First-principles data

Compound	Symmetry	Case	experiment	Functional	Remark	Result
AgCu2Al	R3m	in the CoCu2Al lattice	-	DFT-PBEsol	-	resistivity times mean free path, ρλ (in the basal plane) 10.16 10⁻¹⁶ Ω m²; resistivity times mean free path, ρλ (along c) 9.682 10⁻¹⁶ Ω m²
ScY	R-3m	-	-	WC	-	density of states within about 0.2 eV of the Fermi level 1.710 states/eV per atom; mean Fermi velocity 2.614 10⁵ m/s
Mn2FeAsO7	Cm	-	-	DFT (r2SCAN)	-	largest spin moment on one atom 4.040 μB
Li2SbOF5	P31	(0001) biaxial strain, ε = -0.8%	-	HSE06@PBE	-	computed smallest direct gap 4.477 eV
SnO	-	2D sheet	-	DFT (r2SCAN)	-	lattice constant a 3.327 Å; mean distance to the nearest neighbour 2.113 Å; height between the outermost atoms 2.607 Å
In6Se5S	Cm	-	-	r²SCAN+rVV10	-	hole mass (harmonic mean over directions) 0.203 m_e
alpha-Si3N4	P31c	+2% biaxial strain in the (0001) plane	unstrained Si3N4 (P31c): optical gap = 5.6 eV (powder, diffuse reflectance edge)	DFT-PBEsol	-	computed band gap 4.13 eV
CdZn5S4Se2	P3m1	-0.8% uniaxial strain along [1-100]	-	DFT-PBE	-	computed band gap 1.25 eV
PtNi2	I4/mmm	+0.8% uniaxial strain along [110]	-	MEAM (force field)	doubtful: it relaxed to a cell whose proportions differ from the given one's by over 8%	energy relative to the unstrained cell 0.195 meV/atom; uniaxial stress, positive in tension 0.634 GPa
CdPb2Te3	P-3m1	-	-	DFT (r2SCAN)	-	formation energy -0.47 eV/atom
TiZrGe2	P-6m2	-	-	DFT-PBEsol	-	formation energy -0.49 eV/atom
hexagonal GaP	-	+2.4% uniaxial strain parallel to [11-20]	GaP (F-43m): electron mass = 0.25 m_e (n-type, cyclotron mass, B along [100], pulsed-field cyclotron resonance)	DFT (LDA)	doubtful	mean electron effective mass 0.17 m_e
GaAlN2	Pmn21	+3% biaxial strain in the (100) plane	-	GLLB-SC	-	mean electron effective mass 0.25 m_e
8H-SiC	P63mc	-1.5% biaxial strain in the (10-10) plane	unstrained SiC (8-layer polytype, P63mc): volume = 10.34 Å³/atom (diffraction)	EDIP (force field)	-	volume 10.2 Å³/atom
Nb5CN4	R-3m	at 5 GPa	-	DFT (r2SCAN)	-	lattice constant a 3.120 Å; lattice constant c 38.07 Å; density 8.264 g/cm³; mean distance to the nearest neighbour 2.186 Å; shortest distance from N to its first shell of neighbours 2.183 Å; longest distance from N to its first shell of neighbours 2.266 Å
rhombohedral Al4C3	R-3m	-	a = 3.33, c = 24.89 Å (9R, X-ray diffraction), density = 2.99 g/cm³ (specific gravity)	DFT-PBEsol	-	lattice constant a 3.339 Å; lattice constant c 24.99 Å; density 2.973 g/cm³; mean distance to the nearest neighbour 1.966 Å; shortest distance from Al to its first shell of neighbours 1.920 Å; longest distance from Al to its first shell of neighbours 2.170 Å